1. C4H8N2S2 (space group C2/c): r²SCAN+D3(BJ) volume 9.3 Å³ per atom; vs observed: volume 9.57 Å³/atom (273 K, diffraction)
2. Hf4BP3 (space group Pm-3m): PET-OMAD-S (machine-learned potential) volume 16.5 Å³ per atom
3. CdGeCl4 (space group C2/m): rev-vdW-DF2 volume 25.3 Å³ per atom
4. Y2ScBN4 (space group I-4m2): DFT (PBEsol) volume 12.1 Å³ per atom
5. H8Zn3P2O12 (space group P21/c): hybrid DFT (HSE06) volume 9.2 Å³ per atom; vs observed: H8Zn3P2O12 (Pnma): volume 9.72 Å³/atom (diffraction)
6. Co3Si (space group P6_3/mmc), +1.5% [1-100] uniaxial strain: DFT (PBEsol) volume 10.2 Å³ per atom
7. chalcopyrite silver aluminium diselenide: hybrid DFT (HSE06) volume 24.7 Å³ per atom; vs observed: volume 23.83 Å³/atom (diffraction)
8. CoPt7 (space group Fm-3m), +1% biaxial strain in the (001) plane: SevenNet-0 (machine-learned potential) volume 15.3 Å³ per atom
9. CsKO8BrCl (space group R3m): DFT (PBEsol) volume 17.9 Å³ per atom
10. ScBi2AlGaN5 (space group Cm): DFT (r2SCAN) volume 14.8 Å³ per atom
11. Sc6WO12 (space group R-3), at 1.5 gigapascals: DFT (r2SCAN) volume 11.3 Å³ per atom; vs observed: Sc6WO12 (R-3) at ambient pressure: volume 11.66 Å³/atom (diffraction)
12. SrVNiAs2 (space group I-4m2): MACE-MPA-0 (machine-learned potential) volume 20.0 Å³ per atom
13. ZnInPSe (space group R3m): DFT (r2SCAN) volume 24.3 Å³ per atom
14. Nb7Co6 (space group R-3m), +1.5% [11-20] uniaxial strain: DFT (PBEsol) volume 13.9 Å³ per atom
15. RbCuMnTe2 (space group I-4m2): DFT (PBEsol) volume 27.5 Å³ per atom
16. YAuOS (space group Cmme): DFT (PBEsol) volume 17.1 Å³ per atom
17. Ti2Pt2Se5Te3 (space group Pm): rev-vdW-DF2 volume 23.3 Å³ per atom
18. Sn5SSe4 (space group C2/m), at 3 gigapascals: DFT-LDA volume 24.6 Å³ per atom
19. zinc telluride (space group P6_422): PBE0 volume 26.0 Å³ per atom; vs observed: ZnTe (F-43m): volume 28.08 Å³/atom (diffraction)
20. MoWRu2Co4 (space group Amm2): MACE-MPA-0 (machine-learned potential) volume 12.6 Å³ per atom
21. UVC2 (space group Pnma), +0.75% [001] uniaxial strain: DFT (r2SCAN) volume 11.9 Å³ per atom
22. PbSnMgTe3 (space group Imm2), +2% isotropic strain within the (100) plane: vdW-DF2 volume 36.5 Å³ per atom
23. BeHg4Te5 (space group I-4), +2.4% biaxial strain in the (001) plane: PET-OMat-S (machine-learned potential) volume 34.0 Å³ per atom
24. C8H7BrSe2 (space group P-1): rVV10 volume 12.7 Å³ per atom
25. Pb3CdS2Se2 (space group R3m), -0.75% isotropic strain within the (11-20) plane: PET-OMAD-S (machine-learned potential) volume 25.2 Å³ per atom
26. Y2FeC (space group Immm), ferromagnetic: GAM (remark: doubtful) volume 20.9 Å³ per atom
27. MoCo2Pt (space group I4/mmm), at 5 gigapascals: DFT (r2SCAN) volume 13.0 Å³ per atom
28. La4PtSeS2 (space group Imma), Imma ordering, 62% unlike pairs: PET-MAD-S 1.6 (machine-learned potential) volume 26.9 Å³ per atom
29. NbWMn4 (space group P-3m1), +2% isotropic strain within the (0001) plane: DFT (PBEsol) volume 12.6 Å³ per atom
30. Nb2Zr2CN3 (space group R-3m): rev-vdW-DF2 volume 11.6 Å³ per atom
31. LiLa2RuO6 (space group P21/c), +1% uniaxial strain along [100]: DFT (r2SCAN) volume 12.3 Å³ per atom; vs observed: unstrained LiLa2RuO6 (P21/c): volume 12.20 Å³/atom (diffraction)
32. LiAgTlAlS4 (space group I-4): DFT (PBEsol) volume 21.9 Å³ per atom